Ga₂ZnBaGe (space group I4̄m2); SOGGA; density of states within about 0.2 eV of the Fermi energy 0.278 states/eV per atom
AlGaY₂ (space group P4/mmm); PET-OMat-S (machine-learned potential); elastic stiffness constant C44 60.52 GPa; polycrystalline Poisson's ratio ν (Hill average) 0.304; polycrystalline P-wave velocity 4.582 km/s; S-wave velocity of the polycrystalline material 2.430 km/s; elastic Debye temperature θD 284.0 K
CdHgZn2S4 (space group I-42m); PBEsol; hole conductivity effective mass (directional harmonic mean) 0.253 m₀
lead(IV) iodide (PbI₄) (space group I4̄2m); HSE06+D3; theoretical Eg^dir 1.918 eV
AuRu₂Y₃ (space group P4/mmm); LDA; density of states within about 0.2 eV of the Fermi energy 0.492 states/eV per atom
Ga₂Mn₄GeC (space group P3̄m1); SevenNet-l3i5 (machine-learned potential); cell volume per atom 12.5 Å³ per atom
La2LuScGa4 (space group P4/mmm); PET-OMAD-S (machine-learned potential); formation enthalpy -0.60 eV/atom
C₁₆H₁₀ZnN₄S₄ (space group C2), ε_biax = +2% in the (010) plane, all other strains zero; LDA; theoretical Eg^dir 2.742 eV
Sn₅GaMn₆Zr (space group P6̄m2), at the lattice parameters of ZrMn₆GaPb₅; HSE12s; theoretical band gap 0.00 eV
HgCaKSb (space group P4̄3m); HSE06 (remark: doubtful); effective mass of electrons 1.13 m₀
AlPtNb (space group P6̄2m); optPBE-vdW; density of states within about 0.2 eV of the Fermi energy 0.736 states/eV per atom
Cd₂PtY₃ (space group P3̄m1); SevenNet-0 (machine-learned potential); G_VRH 11.65 GPa; Young's modulus (Voigt–Reuss–Hill average) 33.23 GPa; elastic stiffness constant C11 89.44 GPa; elastic stiffness constant C12 72.71 GPa; elastic stiffness constant C13 63.64 GPa; elastic stiffness constant C33 97.89 GPa
21H-SiC (space group P3m1), +1.5% biaxial strain in the (0001) plane; PBEsol; static dielectric constant ε0 10.7; vs measured: unstrained SiC (6H, P63mc): static permittivity = 9.66 (300 K)
Ru₆FeSb (space group P4/mmm); PET-OMat-S (machine-learned potential) (remark: without LO-TO splitting); top zone-centre optical mode 222 cm⁻¹
TiPt7 (space group I4/mmm); EAM (force field) (remark: without LO-TO splitting); top zone-centre optical mode 240 cm⁻¹
KCaNb2O6 (space group Cmmm), +3% shear strain between [010] and [001]; r2SCAN; ⟨dNN⟩ 2.128 Å; shortest Ca–neighbor distance in the first coordination shell 2.603 Å; longest center-to-vertex distance in the Ca coordination polyhedron 3.004 Å
Al₃InSb₂As₂ (space group R3m); mBEEF; cell volume per atom 27.3 Å³ per atom
C₂H₅N₃O₃ (space group Cc), P = 4 GPa; vdW-DF3-opt1 (remark: doubtful); effective mass of electrons 2.24 m₀
Pt₄NbSe₈Te₂ (space group P3m1), +1.6% (0001) biaxial strain; rVV10; cell volume per atom 23.4 Å³ per atom
CoMg₄ (space group Ibam); PET-OMat-S (machine-learned potential) (remark: without LO-TO splitting); top zone-centre optical mode 269 cm⁻¹
SnHgBeSe₄ (space group I4̄); PBEsol; elastic Debye temperature θD 200.4 K
TiGeO₄ (space group I4̄); PBEsol; bulk modulus B 11 GPa
triple perovskite barium nickel niobate, uniaxial strain ∥ [112̄0]: -0.75%; BEEF-vdW; maximum local spin moment 1.589 μ_B; vs measured: unstrained Ba3NiNb2O9 (P-3m1): ordered moment = 1.81 μB (for Ni, 2 K, neutron powder diffraction)
CsBe2I5 (space group C2); HSE06; theoretical Eg^dir 5.100 eV; hole conductivity effective mass (directional harmonic mean) 1.002 m₀; G_VRH 5.15 GPa; Young's modulus (Voigt–Reuss–Hill average) 12.70 GPa; polycrystalline Poisson's ratio ν (Hill average) 0.234; polycrystalline P-wave velocity 1.909 km/s